Computed values

LDA+U predicts that monoclinic VCu2SeO3 (space group Cm, monoclinic) has a calculated energy gap of 0.19 eV.
r2SCAN meta-GGA predicts that γ-Ta2Ba4O9 (space group P6_3/m, hexagonal) (under uniaxial strain of +2.4% in the [1-100] direction, other dimensions fixed) has a calculated energy gap of 4.52 eV.
MS0 predicts that cubic Ir-Ru compound IrRu7 (space group Fm-3m, cubic) has a calculated energy gap of 0.00 eV.
r2SCAN+rVV10 predicts that monoclinic Cu-Zn compound Cu9Zn2 (space group C2/m, monoclinic) has a calculated energy gap of 0.00 eV.
r2SCAN0 gives monoclinic In2CaSiO6 (space group Cc, monoclinic) ((001) in-plane biaxial strain of -2.4%) a calculated energy gap of 4.99 eV.
As measured, ZnSb2O6 (P42/mnm) has an optical gap of 3.38 eV (the weak onset of a forbidden direct transition, at an unstated temperature, from a Tauc plot, on a single crystal). HSE06 hybrid DFT predicts that trigonal ZnSb2O6 (space group P-31m, trigonal) has a calculated energy gap of 3.25 eV.
HSE06 hybrid DFT gives tetragonal La2SrSe2F4 (space group I4/mmm, tetragonal) a calculated energy gap of 2.19 eV.
DFT (PBEsol) predicts that tetragonal La-Au compound La3Au2 (space group I4/mmm, tetragonal) has a calculated energy gap of 0.00 eV.
rev-vdW-DF2 gives monoclinic SnS2O8 (space group C2/m, monoclinic) a calculated energy gap of 2.86 eV.
HSE06 hybrid DFT gives tetragonal Mn-Fe-Ni compound Mn2Fe5Ni (space group P4mm, tetragonal) a calculated energy gap of 0.00 eV.
HSEsol+SOC gives Li3MgO (space group Pm-3m) a calculated energy gap of 0.00 eV.
r2SCAN meta-GGA gives orthorhombic Ga4InP2As3 (space group Imm2, orthorhombic) a calculated energy gap of 1.02 eV.